[DFT (PBE)] TlPb2 [P6/mmm]: atomic volume = 32.0 Å3/atom
[SevenNet-l3i5 (machine-learned potential)] intermetallic LaAu [Cmcm, No. 63]: atomic volume = 28.1 Å3/atom
[DFT-LDA] magnesium cadmium gallium oxide (MgCdGa4O8) [F-43m, No. 216], -2% biaxial strain parallel to (001): atomic volume = 10.7 Å3/atom
[MACE-MPA-0 (machine-learned potential)] yttrium tantalum niobium oxide (Y2TaNbO8) [C2, No. 5], +0.75% biaxial strain parallel to (010): atomic volume = 12.9 Å3/atom
[DFT (r2SCAN)] Na2H3CO4F [P21/m]: atomic volume = 9.6 Å3/atom
[vdW-DF] hafnium zirconium oxide (HfZrO4) [Pc, No. 7], -1.6% biaxial strain parallel to (001): atomic volume = 11.5 Å3/atom
[MACE-MPA-0 (machine-learned potential)] intermetallic MnFePtNi [Pmmm, No. 47], +2% biaxial strain parallel to (100) (remark: not the ground state): atomic volume = 13.4 Å3/atom
[DFT (PBEsol)] indium aluminum arsenide (In2AlAs3) [I-4m2, No. 119]: atomic volume = 26.2 Å3/atom
[SevenNet-0 (machine-learned potential)] Ge2ZrTiO6 [P4/mmm, No. 123], under 6 GPa pressure: atomic volume = 12.7 Å3/atom
[DFT (PBEsol)] manganese iron gallium oxide (MnFeGa4O8) [F-43m, No. 216] (remark: not the ground state): atomic volume = 10.6 Å3/atom
[MACE-MPA-0 (machine-learned potential)] lead hafnium zirconium selenide (Pb3HfZr2Se9) [P3m1, No. 156]: atomic volume = 30.3 Å3/atom
[PET-OMat-S (machine-learned potential)] TiWO5 [Amm2]: atomic volume = 13.4 Å3/atom
[PET-OMat-S (machine-learned potential)] mercury zinc telluride (Hg2ZnTe3) [C2, No. 5], +1% biaxial strain parallel to (100): atomic volume = 32.2 Å3/atom
[PET-OMat-S (machine-learned potential)] AlBN2 [R3m, No. 160], under 2.5 GPa pressure: atomic volume = 8.3 Å3/atom
[DFT (PBE)] SnSi3Ge4 [P3m1, No. 156]: atomic volume = 23.8 Å3/atom
[GFN1-xTB (tight binding)] wurtzite AlP: atomic volume = 21.5 Å3/atom
[SevenNet-0 (machine-learned potential)] bismuth iron aluminum oxide (Bi2FeAlO6) [R3, No. 146] (remark: not the ground state): atomic volume = 12.0 Å3/atom
[SevenNet-0 (machine-learned potential)] NaNbO2S [P4/mmm, No. 123], under 20 GPa pressure: atomic volume = 13.9 Å3/atom
[MACE-MPA-0 (machine-learned potential)] hafnium titanium nitride (HfTiN) [Cmmm, No. 65], uniaxial strain ∥ [010]: -2.4%: atomic volume = 13.8 Å3/atom
[DFT (PBEsol)] Bi5Sb3Te12 [Pm, No. 6]: atomic volume = 32.8 Å3/atom
[PET-OMat-S (machine-learned potential)] TiNiSi-type MnNiGe: atomic volume = 13.0 Å3/atom
[MACE-MPA-0 (machine-learned potential)] iron tin germanide (Fe2SnGe) [P-6m2, No. 187]: atomic volume = 16.2 Å3/atom
[DFT (PBE)] sodium calcium lanthanum selenide (Na3CaLaSe4) [P-43m, No. 215]: atomic volume = 33.3 Å3/atom
[DFT (PBEsol)] hafnium tungsten molybdenum carbide (Hf2WMo2C5) [R-3m, No. 166], -3% biaxial strain parallel to (0001): atomic volume = 10.6 Å3/atom
[PET-MAD-S 1.6+D3(BJ) (machine-learned potential)] indium gallium arsenide (In2Ga3As5) [R3m, No. 160], +1.5% biaxial strain parallel to (0001): atomic volume = 25.2 Å3/atom
[optB88-vdW] Sn2S3Se [P3m1, No. 156], -1% biaxial strain parallel to (0001): atomic volume = 24.4 Å3/atom
[DFT (PBEsol)] cristobalite-type GeO2 [P4_12_12, No. 92], +1.6% biaxial strain parallel to (110): atomic volume = 15.2 Å3/atom; vs measured: unstrained GeO2 (P42/mnm): volume = 9.26 Å³/atom (diffraction)
[MS2] intermetallic TiCoNi2Al2 [Amm2, No. 38], under 4 GPa pressure: atomic volume = 12.0 Å3/atom
[DFT-LDA] GeSi2C2 [R3m, No. 160], under 6 GPa pressure: atomic volume = 11.6 Å3/atom
[DFT (PBE)] intermetallic InGaBi2 [P4/mmm, No. 123]: atomic volume = 28.2 Å3/atom
[DFT (PBE)] lonsdaleite Ge, starting from the lonsdaleite prototype: atomic volume = 24.0 Å3/atom; vs measured: Ge (Fd-3m): volume = 22.63 Å³/atom (298 K, diffraction)
[DFT (PBEsol)] sodium nickel oxide (NaNiO2) [Cmcm, No. 63], AFM stacking of FM (010) layers: atomic volume = 9.8 Å3/atom; vs measured: NaNiO2 (C2/m): volume = 9.98 Å³/atom (diffraction)